Simulation summary

optB86b-vdW run on CsSbSe2 (No. 15) finished: volume = 39.6 Å3/atom [experiment: CsSbSe2 (P21/c): volume = 35.65 Å³/atom (diffraction)]
r²SCAN+D4 run on Bi2Ge2Se5 (P-3m1) finished: volume = 26.4 Å3/atom
r2SCAN run on Ir2HgO6 (No. 12) finished: volume = 12.7 Å3/atom
r2SCAN run on PdV4P5 (No. 194) finished: volume = 14.2 Å3/atom
r²SCAN+rVV10 run on Na5BiS4 (Immm) finished: volume = 24.1 Å3/atom
PBE run on Cs3Tl2InBi2 (Cmcm) finished: volume = 51.8 Å3/atom
r2SCAN run on Ta3Co3B2P (P-62m) finished: volume = 11.5 Å3/atom
r²SCAN+rVV10 run on VMnF4 (No. 65) finished: volume = 12.5 Å3/atom